CuPdSn₈ (C222, No. 21)
functional: DFT (PBEsol)
remark: without LO-TO splitting
highest phonon wavenumber at q = 0 (without LO–TO splitting): 164 cm-1

2H-ScCuO2 (P63/mmc), -3% uniaxial strain along [1-100]
functional: HLE17
theoretical smallest direct gap: 2.980 eV
measured: unstrained ScCuO2 (3-layer polytype, R-3m): optical gap = 3.88 eV (powder, UV-vis absorption spectra)

Sr₃Ca₃SnS₈ (R3̄m, No. 166)
functional: DFT (PBEsol)
remark: without LO-TO splitting
highest phonon wavenumber at q = 0 (without LO–TO splitting): 268 cm-1

Lu2Te3 (P21/m)
functional: DFT (PBEsol)
E_f: -1.3 eV per atom

yttrium niobate (I4₁/amd, No. 141)
functional: r2SCAN meta-GGA
electron band mass: 1.03 mₑ

PdNi₂Sn (P4/mmm, No. 123)
functional: r2SCAN meta-GGA
E_f: -0.2 eV per atom

LiFeBr₄ (I4̄, No. 82)
functional: r2SCAN+rVV10
remark: doubtful: it relaxed to a cell whose proportions differ from the given one's by over 8%
maximum atom-resolved spin moment: 3.860 Bohr magnetons

MgMoO4 (P21/c)
functional: r2SCAN+rVV10
volume per atom: 27 Å^3/atom
measured: MgMoO4 (C2/m): volume = 13.23 Å³/atom (293 K, diffraction)

Ga₂AlPSb₂ (Imm2, No. 44)
functional: OFR2
remark: doubtful: it includes the strain energy of another functional's geometry
E_f: -0.3 eV per atom

ordered Hf₀.₅Ti₀.₅Ir (Imma, No. 74)
functional: vdW-DF
volume per atom: 17 Å^3/atom

MgAuZn₂ (I4/mmm, No. 139), on the lattice of MgPdZn2
functional: WC+SOC
density of states within about 0.2 eV of the Fermi energy: 0.326 states/eV per atom
average Fermi velocity: 9.096 10⁵ m/s

PbSn₄Se₅ (C2/m, No. 12)
functional: PET-MAD-S 1.6 (machine-learned potential)
bulk modulus B_0: 49 GPa

CsRb2InCl4 (P2/m)
functional: r2SCAN meta-GGA
electron band mass: 0.72 mₑ

Hf2TaSi6 (C222)
functional: DFT (PBEsol)
remark: without LO-TO splitting
highest phonon wavenumber at q = 0 (without LO–TO splitting): 385 cm-1

Cd₅ZnS₃Se₃ (R3, No. 146)
functional: DD-RSH-CAM
theoretical smallest direct gap: 2.164 eV

ZrNb₂Si₂C₅ (R3m, No. 160)
functional: r2SCAN meta-GGA
volume per atom: 13 Å^3/atom

TiAgZnIn (P4mm)
functional: GAM
volume per atom: 18 Å^3/atom

Ta3Cr2 (R-3m)
functional: DFT (PBEsol)
remark: without LO-TO splitting
highest phonon wavenumber at q = 0 (without LO–TO splitting): 258 cm-1

Hf2CoN (Cmcm), -1.6% uniaxial strain along [010]
functional: rVV10
density of states within about 0.2 eV of the Fermi energy: 0.700 states/eV per atom

Pd₇Sb (Fm3̄m, No. 225)
functional: DFT (PBEsol)
theoretical E_g: 0.0 eV

BaCaSnO₄ (Cmcm, No. 63)
functional: HSE06 hybrid DFT
lowest zone-center optical phonon frequency (negative if imaginary): -158.8 cm-1

HgF2 (Pnma), +1% uniaxial strain along [100]
functional: HSE06 hybrid DFT
cell length a: 5.941 Å
unit-cell parameter b: 3.774 Å
length of lattice vector c: 7.416 Å
theoretical density: 9.531 g/cc
average distance from each atom to its closest neighbor: 2.283 Å
shortest F–X distance (X in the first shell): 2.264 Å

NbPd2 (Immm)
functional: PBEsol+SOC
density of states within about 0.2 eV of the Fermi energy: 0.617 states/eV per atom

Rb₂PdF₅ (P4/mmm, No. 123), +2.4% biaxial strain in the (100) plane
functional: DFT (PBEsol)
density of states within about 0.2 eV of the Fermi energy: 0.072 states/eV per atom
E(ε) − E(0): 5.096 meV per atom
mean in-plane stress σ_∥ (positive = tensile): 1.668 GPa